DFT-LDA gives ScHfIrCo (F-43m) (+1% biaxial strain in the (110) plane) a net magnetization of 0.09 μB/atom.
DFT-LDA gives wurtzite ZnPo (under biaxial strain of +1% in the (0001) plane) a mean atomic volume of 30.6 A^3/atom. In experiments on unstrained ZnPo (F-43m), the volume is 31.39 Å³/atom (diffraction).
PET-OMat-S (machine-learned potential) predicts that hexagonal Na6CuS4 (P63mc) (remark: without LO-TO splitting) has a maximum zone-center phonon frequency (no LO-TO splitting) of 276 1/cm.
SevenNet-l3i5 (machine-learned potential) gives hexagonal GdHgGa (P63/mmc) a bulk modulus B of 66 GPa.
vdW-DF-C09 predicts that hexagonal AgHgAl2O4 (P-6m2) has an electronic density of states near the Fermi level (within about 0.2 eV) of 0.416 states/eV per atom.
HSE06 hybrid DFT predicts that CoNi2Al3 (P-3m1) has a mean atomic volume of 11.6 A^3/atom.
GW (G0W0@PBEsol) predicts that L12 PtNi3 (ferromagnetic configuration) has a theoretical bandgap of 0.00 eV.
r2SCAN meta-GGA predicts that Mn4Ni (I4/m) has a theoretical bandgap of 0.00 eV.
PET-OMAD-S (machine-learned potential) gives rhombohedral ZrNb2MoGe4 (R-3m) a frequency of the lowest Γ-point optical mode (negative values denote imaginary frequencies) of 83.03 1/cm.
PBEsol+SOC predicts that cubic Co7In (Fm-3m) has a theoretical bandgap of 0.00 eV.
r²SCAN+SOC predicts that monoclinic Ca2Al3Ga5 (P2) has a ΔEf of -0.35 eV atom⁻¹.
MACE-MPA-0 (machine-learned potential) gives orthorhombic Sc2AlSb (Cmcm) a ΔEf of -0.61 eV atom⁻¹.
r2SCAN meta-GGA predicts that orthorhombic Ru4Cu3Ag2 (Imm2) (pressurized to 4 GPa) has an electronic density of states near the Fermi level (within about 0.2 eV) of 0.881 states/eV per atom.
PBEsol+DMFT gives monoclinic Fe3PtNi4 (C2/m) (under biaxial strain of -3% in the (010) plane) a largest long-lived d-shell local moment in the paramagnetic state of 2.296 μ_B and a largest instantaneous d-shell magnetic moment of 2.615 μ_B.
TPSSh gives orthorhombic MgZn3STe3 (Amm2) (ε_[100] = +1%, uniaxial) a theoretical bandgap of 1.30 eV.
r2SCAN meta-GGA gives La4Ir3Zn (Pmm2) (+3% uniaxial strain along [100]) a mean atomic volume of 24.9 A^3/atom.
r²SCAN+rVV10 gives Cu5AgSe (P4/mmm) an electronic density of states near the Fermi level (within about 0.2 eV) of 0.365 states/eV per atom.
HSE06+D3 gives monoclinic Te2O2SeS (Pm) (under biaxial strain of +2% in the (001) plane, other dimensions fixed) an onset energy of strong light absorption (abs. coeff. 10/μm) of 3.186 eV, an optical reflectance for 589 nm light of 24.52 %, a refractive index n (λ = 589 nm) of 2.961, an extinction coefficient at 589 nm of 0.000, a refractive index n (λ = 193 nm) of 1.498 and an extinction coefficient at 193 nm of 1.854.
HSE06+D3 gives triclinic C7H8O2S (P-1) a theoretical minimum direct band gap of 3.768 eV.
BLYP gives rhombohedral Sc5CuSe6S2 (R3m) a hole effective mass (harmonic mean over directions) of 0.822 m0.
HSE06+D3 gives Xe (Fm-3m) (started as R-3m) (remark: doubtful: two programs disagree under rVV10) a mean atomic volume of 72.4 A^3/atom.
PET-OMAD-S (machine-learned potential) predicts that tetragonal MoWSe6 (P4mm) (remark: without LO-TO splitting) has a maximum zone-center phonon frequency (no LO-TO splitting) of 356 1/cm.
CAM-B3LYP predicts that monoclinic ZrS2Br2 (C2/m) has a theoretical bandgap of 5.32 eV.
MACE-MPA-0 (machine-learned potential) gives hexagonal CaSn2Bi2 (P63/mmc) (remark: without LO-TO splitting) a maximum zone-center phonon frequency (no LO-TO splitting) of 142 1/cm.